Q: What does r²SCAN give for BrCoLaNb$_2$O$_7$ (No. 123)?
A: The a-axis lattice constant is 3.888 Å, the lattice constant c is 11.83 Å, the D$_{calc}$ is 5.347 g/cm³, the mean nearest-neighbour (NN) spacing is 2.054 Å, the distance from bromine to the closest atom in its first coordination shell is 2.749 Å and the longest Br bond length in the first coordination shell is 2.749 Å.

Task: estimate the PET-OMAD-S (machine-learned potential) result for GaNZr$_3$ (No. 63).
Answer: bulk modulus B 132 GPa

Task: estimate the LDA result for ScSe$_3$Si (No. 148) (remark: doubtful: it includes the strain energy of another functional's geometry).
Answer: ΔE$_f$ -1.04 eV per atom

Q: What does GW (G0W0@r2SCAN) give for Ga3Al5Sb7As (R3m)?
A: The calculated E$_g$ (direct) is 0.967 eV.

Task: estimate the PET-MAD-S 1.6 (machine-learned potential) result for Ag$_2$Ga$_2$S$_5$Zn (No. 8) (under biaxial strain of -0.5% in the (001) plane).
Answer: atomic volume 21.0 A^3/atom

Task: estimate the GGA-PBEsol result for PbPd$_7$ (No. 225) (lattice fixed to that of Ag$_7$Pb).
Answer: average DOS within approximately ±0.2 eV of the Fermi level 1.562 states/eV per atom, Hill-averaged shear modulus G$_H$ 20.50 GPa, Young's modulus E in the Hill approximation 56.18 GPa, elastic stiffness constant C$_{11}$ 88.62 GPa, elastic stiffness constant C$_{12}$ 63.99 GPa and elastic stiffness constant C$_{44}$ 28.84 GPa

Q: What does r²SCAN give for B2 MnPd (remark: not the ground state)?
A: The magnetic moment per atom is 2.28 μ_B/atom.

Task: estimate the HSE result for CdCu$_3$Mg$_2$Y$_3$ (No. 38) (under biaxial strain of -0.75% in the (001) plane).
Answer: atomic volume 21.3 A^3/atom

Q: What does r2SCAN+D3(BJ) give for VSCl (C2/m)?
A: The calculated bandgap is 0.00 eV.

Task: estimate the MACE-MPA-0 (machine-learned potential) result for CoCu$_2$Ti$_2$ (No. 164).
Answer: ΔE$_f$ 0.00 eV per atom

Q: What does r2SCAN+rVV10 give for S$_2$Te$_4$V$_3$ (No. 156) (AFM stacking of FM (11$\bar{2}$0) layers)?
A: The average DOS within approximately ±0.4 eV of the Fermi level is 0.699 states/eV per atom and the maximum local spin moment is 1.084 μ_B.

Q: What does PET-OMat-S (machine-learned potential) give for Sn5SSe3Te (R3m) (remark: without LO-TO splitting)?
A: The maximum zone-center phonon frequency (no LO-TO splitting) is 199 1/cm.

Task: estimate the MACE-MPA-0 (machine-learned potential) result for In$_2$Mg (No. 139) (under uniaxial strain of +4.5% in the [110] direction).
Answer: strain energy per atom 3.032 meV per atom and longitudinal stress in uniaxial tension (+) or compression (−) 0.833 GPa

Task: estimate the HSE result for BaHfN$_2$ (No. 129).
Answer: a-axis lattice constant 4.107 Å, lattice constant c 8.402 Å, D$_{calc}$ 8.056 g/cm³ and mean nearest-neighbour (NN) spacing 2.224 Å
Measurements on it find a = 4.128, c = 8.382 Å (powder, diffraction).

Q: What does SevenNet-0 (machine-learned potential) give for Co3Ag4Cu5 (P3m1)?
A: The Hill-averaged shear modulus G$_H$ is 33.84 GPa, the Young's modulus E in the Hill approximation is 92.29 GPa, the elastic stiffness constant C$_{11}$ is 190.0 GPa, the elastic stiffness constant C$_{12}$ is 127.1 GPa, the elastic stiffness constant C$_{13}$ is 60.23 GPa and the elastic stiffness constant C$_{33}$ is 162.2 GPa.

Q: What does rVV10+SOC give for Ce$_2$O$_3$ (No. 164) (under biaxial strain of -4.5% in the (11$\bar{2}$0) plane)?
A: The average DOS within approximately ±0.2 eV of the Fermi level is 1.587 states/eV per atom, the maximum local spin moment is 0.863 μ_B and the maximum absolute local orbital moment is 0.525 μ_B.

Task: estimate the MACE-MPA-0 (machine-learned potential) result for GaBi (P2/m).
Answer: ΔE$_f$ 0.08 eV per atom

Task: estimate the PBEsol+DMFT result for D019 Ti3Sn (P63/mmc) (-0.75% uniaxial strain along [0001]).
Answer: largest screened d-shell local moment in the paramagnetic phase 0.254 μ_B, max. d-shell μ$_{inst}$ 1.692 μ_B and m*/m$_{band}$ 1.298

Q: What does r²SCAN give for Co$_2$N (No. 60)?
A: The ΔE$_f$ is 0.20 eV per atom.

Q: What does r²SCAN give for AgAsSr (No. 109)?
A: The atomic volume is 25.5 A^3/atom.
Measurements on AgAsSr (P63/mmc) find a volume of 24.55 Å³/atom (diffraction).

Q: What does MACE-MPA-0 (machine-learned potential) give for In$_4$V (No. 229)?
A: The bulk modulus B is 54 GPa.

Q: What does r2SCAN+rVV10 give for As$_2$B$_3$In$_3$N$_4$ (No. 38)?
A: The atomic volume is 16.5 A^3/atom.

Q: What does MVS give for ThPb (Pm-3m) (remark: doubtful)?
A: The mean Fermi speed is 3.471 10⁵ m/s.

Q: What does GGA-PBEsol give for Ga2AsSb (Fdd2) (I-4 order)?
A: The atomic volume is 25.4 A^3/atom.

Task: estimate the r²SCAN result for GaLiS$_2$ (No. 122).
Answer: ΔE$_f$ -1.20 eV per atom

Q: What does rMGGAC give for PbGeAs2 (P-4m2)?
A: The average DOS within approximately ±0.2 eV of the Fermi level is 0.350 states/eV per atom and the mean Fermi speed is 5.751 10⁵ m/s.

Q: What does SOGGA give for Co$_2$TaTi (No. 47) (Pmmm-ordered) (remark: doubtful)?
A: The atomic volume is 13.3 A^3/atom.

Q: What does OFR2 give for Ag2MnGeS4 (I-4) (spins parallel)?
A: The magnetic moment per atom is 0.62 μ_B/atom.

Task: estimate the optB86b-vdW result for Ag2IrI6 (R-3).
Answer: average DOS within approximately ±0.2 eV of the Fermi level 0.939 states/eV per atom

Q: What does GGA-PBEsol give for CoH$_6$RbZn (No. 149)?
A: The effective mass of electrons is 1.53 m_e.

Task: estimate the MACE-MPA-0 (machine-learned potential) result for BiCuIn$_2$ (No. 160) (under 6 GPa).
Answer: atomic volume 23.0 A^3/atom

Task: estimate the SevenNet-l3i5 (machine-learned potential) result for FeMg$_5$Y$_3$ (No. 189) (remark: not the ground state; doubtful: it relaxed to a cell whose proportions differ from the given one's by over 8%).
Answer: elastic stiffness constant C$_{44}$ 24.82 GPa, Poisson's ratio (Hill) 0.332, polycrystalline longitudinal sound velocity 4.495 km/s, polycrystalline transverse sound velocity 2.256 km/s and θ$_D$ from the mean sound velocity 260.8 K